Computed values

silver tin selenide AgSn2Se3 (C2/m, no. 12) by GGA-PBE -> volume per atom 25 Å3/atom
thorium telluride Th7Te12 (P-6, no. 174) by r2SCAN+rVV10 -> volume per atom 31 Å3/atom
NaBa3Ru (P63/mmc) by r2SCAN+rVV10 -> volume per atom 43 Å3/atom
zirconium bismuth nitride Zr3BiN (Cmcm, no. 63) by r²SCAN -> volume per atom 19 Å3/atom
magnesium beryllium nitride Mg5BeN4 (Pm, no. 6) by r²SCAN -> volume per atom 11 Å3/atom
GdMgPt2 intermetallic (Fm-3m, no. 225) by r²SCAN -> volume per atom 19 Å3/atom
MgF2 (Pnma), no spin by r2SCAN+U -> volume per atom 12 Å3/atom; vs measured: MgF2 (P42/mnm): volume = 10.88 Å³/atom (diffraction)
TlInBr2 (Pmmn) by r2SCAN+rVV10 -> volume per atom 32 Å3/atom
RbOH (P4mm) by r²SCAN -> volume per atom 15 Å3/atom
Gd2HfOs6 intermetallic (R-3m, no. 166) by r²SCAN -> volume per atom 18 Å3/atom
Pd6In2B (I4/mmm) by r²SCAN -> volume per atom 15 Å3/atom
lead mercury fluoride PbHgF6 (R-3, no. 148) by r²SCAN -> volume per atom 16 Å3/atom